Computed values

Compound  Symmetry  Case  Method  Remark  Result  observed
H-phase Ti$_2$AlN  -  +1% uniaxial strain along [1-100]  HSE06 hybrid DFT  -  electronic DOS in a window of about ±0.2 eV centered on the Fermi energy 0.355 states/eV per atom; ΔE vs. the undeformed cell 1.253 meV atom⁻¹; σ$_{uniaxial}$ (tensile > 0) 3.155 GPa  -
Cd$_3$Be$_4$S$_6$Se  R3m, No. 160  -  DFT (PBEsol)  -  volume per atom 18.7 A^3/atom  -
IrIn$_2$  C2/m, No. 12  +3% biaxial strain in the (001) plane  MACE-MPA-0 (machine-learned potential)  -  volume per atom 21.4 A^3/atom  -
CaAlSi  Cmcm, No. 63  -  r2SCAN meta-GGA  -  electrical resistivity at 300 K 22.8 μΩ cm  -
Rb2MnI4  I4/mmm  -  M06-SX  -  maximum site-projected spin moment 4.574 μ_B  -
Sn$_7$Ge$_3$PbSi  P3m1, No. 156  -  DFT-LDA  -  enthalpy of formation 0.10 eV per atom  -
ScRh₂CuB  No. 123  -  PET-MAD-S 1.6 (machine-learned potential)  -  maximum zone-centre phonon frequency ω$_{max}$ of the modelled cell 700.9 cm^-1  -
Na$_2$CdI$_4$  Cmmm, No. 65  -  MACE-MPA-0 (machine-learned potential)  -  volume per atom 38.5 A^3/atom  -
BaGa$_2$Ge$_2$  I4/mmm, No. 139  on the lattice of BaSn2Ge2  mBEEF  -  electronic DOS in a window of about ±0.2 eV centered on the Fermi energy 0.581 states/eV per atom  -
ScTlSe$_2$  P6$_3$/mmc, No. 194  -  DFT (PBEsol)  doubtful  static relative permittivity 27.4  -
Ga$_5$PAsSb$_3$  R3m, No. 160  -0.8% biaxial strain in the (10-10) plane  DFT (PBEsol)  -  volume per atom 25.4 A^3/atom  -
BaPtInSn$_2$  Imm2, No. 44  +1.6% biaxial strain in the (001) plane  HSE06 hybrid DFT  -  electronic DOS in a window of about ±0.2 eV centered on the Fermi energy 0.350 states/eV per atom; ΔE vs. the undeformed cell 3.375 meV atom⁻¹; mean in-plane stress σ$_∥$ (positive = tensile) 1.314 GPa  -
VIrSn  F-43m  -  PET-OMat-S (machine-learned potential)  -  polycrystalline longitudinal sound velocity 4.235 km s⁻¹; polycrystalline shear wave velocity 1.755 km s⁻¹; Debye temperature from elastic wave velocities 222.1 K  -
lanthanum zinc titanate (La$_2$ZnTiO$_6$)  R-3, No. 148  -  r2SCAN meta-GGA  without LO-TO splitting  top zone-centre optical mode 721 cm^-1  -
Ba$_5$Bi$_2$OSe  P4/mmm, No. 123  -  HSE06 hybrid DFT  -  volume per atom 38.0 A^3/atom  -
Mg$_2$Ti$_4$CN  P-3m1, No. 164  -  DFT (PBEsol)  -  enthalpy of formation -0.77 eV per atom  -
AlGaCO  Pmm2, No. 25  -  AM05  -  volume per atom 11.7 A^3/atom  -
AgCdHgGaTe$_4$  I-4, No. 82  -  HSE06 hybrid DFT  -  enthalpy of formation -0.42 eV per atom  -
CdHg$_3$O$_4$  Pm, No. 6  -2% biaxial strain in the (010) plane  rVV10  -  volume per atom 16.0 A^3/atom  -
Cs$_2$MgPbSe$_4$  I-42m, No. 121  on the lattice of Cs2MgPbTe4  LDA+SOC  without LO-TO splitting  top zone-centre optical mode 243 cm^-1  -
Nb$_4$N$_5$  I4/m, No. 87  -1.6% biaxial strain in the (001) plane  HSEsol  -  volume per atom 10.6 A^3/atom  unstrained Nb4N5 (I4/m): volume = 11.28 Å³/atom (diffraction)
wurtzite ZnO  P63mc  +0.5% uniaxial strain along [1-100]  PET-OMAD-S+D3(BJ) (machine-learned potential)  -  volume per atom 11.6 A^3/atom  unstrained ZnO (P63mc): volume = 11.90 Å³/atom (293 K, diffraction)
lithium platinate (Li$_2$PtO$_3$)  C2/m, No. 12  -  DFT (PBEsol)  doubtful: two programs disagree under PBEsol  directionally averaged hole effective mass (harmonic mean) 2.317 mₑ  -
BiSbSTeSe  Cm, No. 8  +2% biaxial strain in the (100) plane, other dimensions held  PET-OMat-S+D3(BJ) (machine-learned potential)  without LO-TO splitting  top zone-centre optical mode 223 cm^-1  -
Ga$_3$AlPAs$_3$  Pmm2, No. 25  -  r2SCAN meta-GGA  without LO-TO splitting  top zone-centre optical mode 418 cm^-1  -
LaPd2Al  P63/mmc  -  DFT (PBEsol)  without LO-TO splitting  top zone-centre optical mode 287 cm^-1  -
Sr2RuCdO6  C2/m  -  HSE06 hybrid DFT  -  net magnetization 0.20 μ_B/atom  -
Cs$_2$Ag$_2$TiS$_4$  C222, No. 21  -  HSE12s+SOC  -  compression modulus 22 GPa  -
Ti5Au  Cmmm  -  PET-MAD-S 1.6 (machine-learned potential)  -  enthalpy of formation -0.20 eV per atom  -
Ba$_2$MnTeO$_6$  Fm-3m, No. 225  +1.5% biaxial strain in the (001) plane, other dimensions held  HSE06 hybrid DFT  not the ground state  theoretical energy gap 2.25 eV  -
lead thiosilicate (Pb$_2$SiS$_4$)  P2$_1$/m, No. 11  -  MVS  -  directionally averaged hole effective mass (harmonic mean) 0.543 mₑ  -
Zn$_2$Ge$_2$P$_2$SbAs  P1, No. 1  +1.6% biaxial strain in the (001) plane  r2SCAN meta-GGA  -  volume per atom 22.9 A^3/atom  -